Q: What does r²SCAN give for Al<sub>2</sub>Ti (#141) (ε<sub>biax</sub> = +3% in the (001) plane)?
A: The lattice constant a is 4.066 Å, the lattice constant c is 23.73 Å, the density is 3.449 g/cm³, the mean distance to the nearest neighbour is 2.743 Å, the shortest distance from Ti to its first shell of neighbours is 2.747 Å and the longest distance from Ti to its first shell of neighbours is 3.013 Å.
Measurements on unstrained Al2Ti (I41/amd) find a density of 3.512 g/cm³ (X-ray density). Measurements on unstrained Al2Ti (η, HfGa2 type, I41/amd) find a = 3.971 Å.

Task: estimate the r²SCAN result for CuCoRuTi<sub>3</sub> (#139).
Answer: lattice constant a 4.299 Å, lattice constant c 18.31 Å, density 7.204 g/cm³, mean distance to the nearest neighbour 2.624 Å, shortest distance from Cu to its first shell of neighbours 2.652 Å and longest distance from Cu to its first shell of neighbours 3.058 Å

Task: estimate the HSE06 result for Pb<sub>3</sub>Mg<sub>2</sub>Se<sub>3</sub>S<sub>2</sub> (#44) (+0.75% strain applied along the [100] axis).
Answer: lattice constant a 4.081 Å, lattice constant b 5.915 Å, lattice constant c 20.71 Å, density 6.450 g/cm³, mean distance to the nearest neighbour 2.780 Å and shortest distance from Pb to its first shell of neighbours 2.842 Å

Task: estimate the r²SCAN result for Ni<sub>7</sub>Ge<sub>2</sub>Si<sub>2</sub> (#156) (under an applied pressure of 6 GPa).
Answer: lattice constant a 3.856 Å, lattice constant c 9.709 Å, density 8.132 g/cm³, mean distance to the nearest neighbour 2.288 Å, shortest distance from Ge to its first shell of neighbours 2.226 Å and longest distance from Ge to its first shell of neighbours 2.585 Å

Q: What does r²SCAN give for WTeO<sub>6</sub> (#65) (ε<sub>biax</sub> = +1.6% in the (100) plane)?
A: The lattice constant a is 7.276 Å, the lattice constant b is 12.88 Å, the lattice constant c is 7.689 Å, the density is 5.634 g/cm³, the mean distance to the nearest neighbour is 1.907 Å and the shortest distance from O to its first shell of neighbours is 1.882 Å.

Task: estimate the r²SCAN result for CuO (#64).
Answer: lattice constant a 3.892 Å, lattice constant b 5.406 Å, lattice constant c 7.819 Å, density 6.424 g/cm³, mean distance to the nearest neighbour 1.957 Å and shortest distance from O to its first shell of neighbours 1.957 Å
Measurements on CuO (tenorite, C2/c) find a density of 6.509 g/cm³ (299 K, X-ray density).

Q: What does r²SCAN give for CdAu<sub>3</sub> (#139)?
A: The lattice constant a is 4.163 Å, the lattice constant c is 8.359 Å, the density is 16.13 g/cm³, the mean distance to the nearest neighbour is 2.943 Å, the shortest distance from Cd to its first shell of neighbours is 2.943 Å and the longest distance from Cd to its first shell of neighbours is 2.949 Å.

Task: estimate the r²SCAN result for Ti12FeCo3 (C2/m) (-2% biaxial strain in the (001) plane).
Answer: lattice constant a 9.969 Å, lattice constant b 8.658 Å, lattice constant c 5.454 Å, density 5.776 g/cm³, mean distance to the nearest neighbour 2.501 Å and shortest distance from Fe to its first shell of neighbours 2.464 Å

Task: estimate the PBEsol result for AlInSe<sub>2</sub> (#15).
Answer: lattice constant a 10.08 Å, lattice constant b 8.064 Å, lattice constant c 6.177 Å, density 4.989 g/cm³, mean distance to the nearest neighbour 2.592 Å and β of the conventional cell 127.4 °

Task: estimate the r²SCAN result for CdCr2VO6 (R3).
Answer: lattice constant a 5.126 Å, lattice constant c 13.73 Å, density 5.793 g/cm³ and longest distance from O to its first shell of neighbours 2.144 Å

Task: estimate the PBEsol result for keatite (SiO<sub>2</sub>).
Answer: lattice constant a 7.535 Å, lattice constant c 9.094 Å, density 2.319 g/cm³, mean distance to the nearest neighbour 1.615 Å, shortest distance from O to its first shell of neighbours 1.612 Å and longest distance from O to its first shell of neighbours 1.623 Å
In experiments on SiO2 (P43212), a = 7.464, c = 8.62 Å. In experiments on SiO2 (amorphous, fused quartz fiber), the density is 2.2 g/cm³.

Q: What does r²SCAN give for La2NiSnO6 (P4/mmm) (at 3 GPa)?
A: The lattice constant a is 3.955 Å, the lattice constant c is 8.024 Å, the density is 7.292 g/cm³, the mean distance to the nearest neighbour is 2.113 Å, the shortest distance from La to its first shell of neighbours is 2.632 Å and the longest distance from La to its first shell of neighbours is 3.014 Å.

Q: What does HSE06+D3 give for C8H6S2 (P21/c) (+0.75% uniaxial strain along [001])?
A: The lattice constant a is 8.479 Å, the lattice constant b is 5.814 Å, the lattice constant c is 8.240 Å, the density is 1.443 g/cm³, the mean distance to the nearest neighbour is 1.195 Å and the shortest distance from H to its first shell of neighbours is 1.079 Å.
Measurements on C8H6S2 (P21/c) find a = 7.734, b = 5.729, c = 8.933 Å (single crystal, 133 K, single-crystal X-ray diffraction, on the paper's own axes).

Task: estimate the r²SCAN result for Mo<sub>2</sub>W<sub>3</sub> (#69) (-1.5% strain applied along the [001] axis).
Answer: lattice constant a 3.176 Å, lattice constant b 4.515 Å, lattice constant c 22.00 Å, density 15.65 g/cm³, mean distance to the nearest neighbour 2.712 Å and shortest distance from W to its first shell of neighbours 2.710 Å

Q: What does r²SCAN give for tetragonal RuSrO<sub>3</sub> (#140) (under an applied pressure of 3 GPa)?
A: The lattice constant a is 5.492 Å, the lattice constant c is 7.958 Å, the density is 6.550 g/cm³, the mean distance to the nearest neighbour is 2.091 Å, the shortest distance from Sr to its first shell of neighbours is 2.547 Å and the longest distance from Sr to its first shell of neighbours is 3.036 Å.
In experiments on RuSrO3 (orthorhombic, Pnma) at ambient pressure, the density is 6.484 g/cm³.

Q: What does r²SCAN give for NbMnFe (Imma) (-1% uniaxial strain along [100])?
A: The lattice constant a is 4.625 Å, the lattice constant b is 4.858 Å, the lattice constant c is 6.748 Å, the density is 8.925 g/cm³, the mean distance to the nearest neighbour is 2.477 Å and the shortest distance from Mn to its first shell of neighbours is 2.312 Å.

Task: estimate the r²SCAN result for In<sub>2</sub>SnGeP<sub>4</sub> (#42) (ε<sub>biax</sub> = +3% in the (001) plane).
Answer: lattice constant a 8.200 Å, lattice constant b 9.675 Å, lattice constant c 9.821 Å, density 4.645 g/cm³, mean distance to the nearest neighbour 2.460 Å and shortest distance from Ge to its first shell of neighbours 2.367 Å

Task: estimate the r²SCAN result for Cu<sub>5</sub>Sn<sub>2</sub>S<sub>7</sub> (#5) (ε<sub>biax</sub> = -1.2% in the (100) plane).
Answer: lattice constant a 12.20 Å, lattice constant b 5.324 Å, lattice constant c 8.399 Å, density 4.786 g/cm³, mean distance to the nearest neighbour 2.296 Å and shortest distance from Cu to its first shell of neighbours 2.265 Å
Measurements on Cu5Sn2S7 (C2) find a = 12.058, b = 5.406, c = 8.503 Å (293 K, synchrotron powder diffraction, on the paper's own axes).

Q: What does r2SCAN+D3(BJ) give for C<sub>8</sub>H<sub>20</sub>Cl<sub>4</sub>Se<sub>2</sub>Sn (#14) (under an applied pressure of 1 GPa)?
A: The lattice constant a is 6.851 Å, the lattice constant b is 11.19 Å, the lattice constant c is 10.01 Å, the density is 2.332 g/cm³, the mean distance to the nearest neighbour is 1.332 Å and the shortest distance from Se to its first shell of neighbours is 1.960 Å.
When C8H20Cl4Se2Sn (P21/c) is measured, a = 7.124, b = 11.536, c = 10.243 Å (single crystal, 120 K, single-crystal X-ray diffraction, on the paper's own axes).

Q: What does r2SCAN+D3(BJ) give for ZrHfI<sub>4</sub>Cl<sub>2</sub> (#5) (ε<sub>biax</sub> = -1% in the (001) plane)?
A: The lattice constant a is 7.211 Å, the lattice constant b is 12.27 Å, the lattice constant c is 6.294 Å, the density is 5.057 g/cm³, the mean distance to the nearest neighbour is 2.704 Å and the shortest distance from Hf to its first shell of neighbours is 2.514 Å.

Q: What does PBEsol give for Ni<sub>3</sub>Pd (#12) (ISPIN = 1)?
A: The lattice constant a is 8.355 Å, the lattice constant b is 2.577 Å, the lattice constant c is 4.357 Å, the density is 10.20 g/cm³ and the mean distance to the nearest neighbour is 2.478 Å.

Q: What does r2SCAN+rVV10 give for PtTaF6 (C2/m)?
A: The lattice constant a is 8.052 Å, the lattice constant b is 6.049 Å, the lattice constant c is 4.953 Å, the density is 7.073 g/cm³, the mean distance to the nearest neighbour is 1.948 Å and the β of the conventional cell is 107.5 °.

Task: estimate the r²SCAN result for Y<sub>2</sub>InSc<sub>4</sub>Sb<sub>7</sub> (#166) (under an applied pressure of 4.5 GPa).
Answer: lattice constant a 4.162 Å, lattice constant c 71.76 Å, density 6.131 g/cm³, mean distance to the nearest neighbour 2.928 Å and mean distance from the Sb site to its 6 nearest neighbours 2.949 Å

Task: estimate the r²SCAN result for Nb<sub>2</sub>VCr<sub>2</sub>N<sub>5</sub> (#2) (ordered, space group C2/m).
Answer: lattice constant a 3.019 Å, lattice constant b 5.201 Å, lattice constant c 6.794 Å, density 7.008 g/cm³ and mean distance to the nearest neighbour 2.085 Å